Calculated properties

When monoclinic Au2 Ba1 Sn1 Sr1 (C2, no. 5) (Imm2 ordered phase, 100% dissimilar pairs) is calculated with r2SCAN meta-GGA, the DOS near E_F (about ±0.4 eV) is 0.338 states/eV per atom.
We ran r²SCAN+D3(BJ) on C12H16CdN2S8 (C2/m) (+1.6% biaxial strain in the (010) plane) and found that its effective mass of electrons is 1.91 mₑ.
Experimentally, BaSnO3 (Pm-3m) has a Poisson's ratio of 0.22 (ceramic, 298 K, 95% dense, derived from measured E and G) and a Debye temperature of 497 K (single crystal, calorimetric, flux-grown, undoped). Experimentally, BaSnO3 (cubic, Pm-3m) has a longitudinal speed of sound of 6373 m/s (ceramic, about 95% dense, ultrasonic pulse-echo) and a transverse speed of sound of 3814 m/s (ceramic, ultrasonic pulse-echo). We ran AM05 on rhombohedral barium tin oxide (R-3, no. 148) and found that its elastic modulus C33 is 120.7 GPa, its elastic modulus C44 is 33.78 GPa, its ν_VRH is 0.327, its polycrystalline longitudinal sound velocity is 4.846 km/s, its transverse acoustic velocity v_T in polycrystalline form is 2.454 km/s and its Debye temperature (elastic) is 321.9 K.
When unstrained VPt (P4/mmm) is measured, the volume is 14.08 Å³/atom (diffraction). When B19 VPt (Pmma, no. 51) (uniaxially strained by +2.4% along [100]) is calculated with r2SCAN meta-GGA, the mean atomic volume is 14.2 Å³/atom.
When orthorhombic Co1 Fe2 Ge8 Ni1 (Immm, no. 71) is calculated with GGA-PBEsol, the DOS near E_F (about ±0.4 eV) is 0.396 states/eV per atom, the degree of spin polarisation around E_F is 20.29 % and the highest spin magnetic moment among all atomic sites is 0.627 μ_B.
Measurements on CdS (P63mc) find a band gap of 2.58 eV (at 1.3 K). We ran HSE06 hybrid DFT on CdS (P3m1) and found that its theoretical E_g (direct) is 2.158 eV.
We ran PET-OMat-S (machine-learned potential) on tetragonal Fe7 Sn1 (I4/mmm, no. 139) (uniaxially strained by -1% along [001]) and found that its mean atomic volume is 12.6 Å³/atom.
We ran RS-DDH on triclinic C18H4Cl4As4S4 (P-1, no. 2) (under 1 GPa pressure) and found that its theoretical electronic band gap is 1.91 eV.
We ran AK13 on cubic Cl6 Fr2 In1 K1 (Fm-3m, no. 225) and found that its average ε_∞ is 2.325, its onset of the high-absorption region (α ≥ 10/μm) is 5.389 eV, its reflectivity R(λ = 589 nm) is 4.987 %, its index of refraction at 589 nm is 1.575, its extinction coefficient at 589 nm is 0.000 and its index of refraction at 193 nm is 1.894.
We ran SOGGA on rhombohedral As7 B6 In1 (R3, no. 146) and found that its lowest zone-center optical phonon frequency (negative if imaginary) is 107.1 cm^-1, its average ε_∞ is 11.67, its long-wavelength index of refraction (isotropic average) is 3.416 and its birefringence Δn (n_e − n_o) is 0.009.
In the lab, unstrained Sr3V2O8 (rhombohedral, R-3m) shows an optical gap of 3.85 eV (fundamental absorption boundary, optical absorption). We ran SOGGA11 on monoclinic strontium orthovanadate (C2, no. 5) (-1.6% biaxial strain parallel to (001)) and found that its theoretical electronic band gap is 3.81 eV.
When tetragonal F7 K3 Mg2 (I4/mmm, no. 139) (-3% biaxial strain parallel to (001)) is calculated with HSE06+BSE, the binding energy of the first direct exciton is 2.018 eV, the lowest optically allowed excitonic transition energy is 7.483 eV and the index of refraction at 589 nm (excitons included) is 1.474.
Experimentally, Zn0.40Cd0.60Te (alloy, F-43m) has a band gap of 1.84 eV (film, 4.5 K, exciton photoluminescence plus binding energy). We ran r2SCAN meta-GGA on monoclinic Cd3 Te5 Zn2 (Cm, no. 8) (biaxially strained by +1.6% in the (100) plane, cell otherwise fixed) and found that its theoretical E_g (direct) is 1.193 eV.
When tetragonal Co1 F4 Rb2 (I4/mmm, no. 139) (uniaxially strained by +2% along [110]) is calculated with GGA-PBEsol, the mean atomic volume is 16.5 Å³/atom.
We ran GGA-PBEsol on orthorhombic B6 Mn5 (Cmmm, no. 65) (FM ordering) and found that its ΔH_f is -0.49 eV per atom.
We ran r²SCAN+rVV10 on monoclinic Ni1 Y2 Zn1 (P2_1/m, no. 11) (remark: doubtful: it includes the strain energy of another functional's geometry) and found that its ΔH_f is -0.37 eV per atom.